DFT results

chalcopyrite manganese germanium phosphide
functional: DFT-PBE
formation energy per atom: -0.10 eV per atom

rock-salt potassium bromide
functional: r2SCAN0
cell volume per atom: 35.9 Å3/atom
measured: volume = 35.69 Å³/atom (diffraction)

Tm2CdS4 thiospinel
functional: MS2
cell volume per atom: 24.3 Å3/atom

LiCu3TiS4 (P-43m), on the r2SCAN structure
functional: r2SCANh
calculated Eg^dir: 2.83 eV

orthorhombic Ba1 F4 Fe1 (Cmc21, No. 36)
functional: DFT-PBE
remark: of the electrons alone, at long wavelengths
refractive index n: 1.66
n_max − n_min: 0.0861

sillenite-type Bi12GeO20
functional: DFT-PBE
remark: of the electrons alone, at long wavelengths
refractive index n: 2.48
n_max − n_min: 0.000
measured: refractive index = 2.54 (single crystal, at 660 nm)

cubic strontium dinitrate (Pa-3, No. 205)
functional: r2SCAN+D4
formation energy per atom: -1.21 eV per atom
measured: formation enthalpy = -978.2 kJ/mol (298 K)

rock-salt strontium monoxide (Fm-3m, No. 225)
functional: r2SCAN, Reuss's bound at 300 K
bulk modulus K: 89 GPa
measured: bulk modulus = 88 GPa (ultrasonic pulse-echo)

Ru2Ge3 (P-4c2)
functional: PBE+D3
cell volume per atom: 15.2 Å3/atom
measured: volume = 14.76 Å³/atom (diffraction)

CoGa2O4 (Imma)
functional: AM05
spin moment at the Co site: 2.41 μ_B

hcp Tc (P63/mmc)
functional: RPBE
longitudinal sound velocity: 6.41 km/s
transverse acoustic velocity: 3.39 km/s
ΘD: 461 K
measured: longitudinal speed of sound = 6220 m/s, or 6.22 km/s (hcp, polycrystal, 298 K), transverse speed of sound = 3270 m/s (hcp, polycrystal, 298 K), Debye temperature = 422 K (hexagonal)

cubic dipotassium telluride (Fm-3m, No. 225)
functional: DFT-PBE
formation energy per atom: -1.04 eV per atom

rock-salt ytterbium(II) sulfide (Fm-3m, No. 225)
functional: PBE0
highest phonon frequency as q → 0 including the nonanalytic term: 269 cm-1
wavenumber of the LO mode at the zone centre: 269 cm-1
measured: zone-centre LO phonon = 272 cm⁻¹ (300 K)

monoclinic Hg3 Te4 Tl2 (C2/c, No. 15)
functional: r2SCAN+D3
unit-cell edge length a: 12.785 Å
b-axis length: 7.427 Å
c-axis length: 13.909 Å
beta: 117.48 degrees

cubic dysprosium monoarsenide (Fm-3m, No. 225)
functional: LAK
formation energy per atom: -1.63 eV per atom
measured: formation enthalpy = -78.1 kcal/mol, or -1.69 eV/atom (NaCl structure)

B2 NiAl (Pm-3m)
functional: vdW-DF3-opt2
bulk modulus K: 167 GPa
measured: bulk modulus = 158 GPa